When Ti4FeC3 (Pmma) is calculated with DFT-r2SCAN (remark: the magnetic order is undecided), the largest atomic moment is 2.76 μB, the magnetisation is 0.18 T and the size of the spin polarisation at Fermi level is 11 %.

When monoclinic GdIn2O4 (P2_1/m) is calculated with DFT-r2SCAN, the volume is 15.0 Å³ per atom.

We ran DFT-r2SCAN on tetragonal Fe4Ni2Pt (I4/mmm) and found that its energy of formation is -0.12 eV per atom.

We ran DFT-r2SCAN on orthorhombic Ti4Cr2Sn2Ge3 (Ibam) and found that its net moment is 0.00 μB per atom.

When rhombohedral Bi2NiS5 (R-3m) is calculated with r²SCAN+rVV10, the net moment is 0.00 μB per atom.

We ran r²SCAN+U+rVV10 on trigonal Ni2Fe2O3(TeO3)2 (P321) and found that its computed least direct gap is 2.44 eV.

When FeB (Pnma) is measured, the bulk modulus is 248 GPa (powder, X-ray diffraction in a diamond anvil cell to 24 GPa). When B27 FeB is calculated with DFT-r2SCAN, the bulk modulus is 238 GPa.

When orthorhombic InAlAs2 (Pna2_1) is calculated with r²SCAN+rVV10, the density is 4.81 g/cm³, the energy above competing phases is 5 meV/atom and the cohesive energy is 3.61 eV/atom.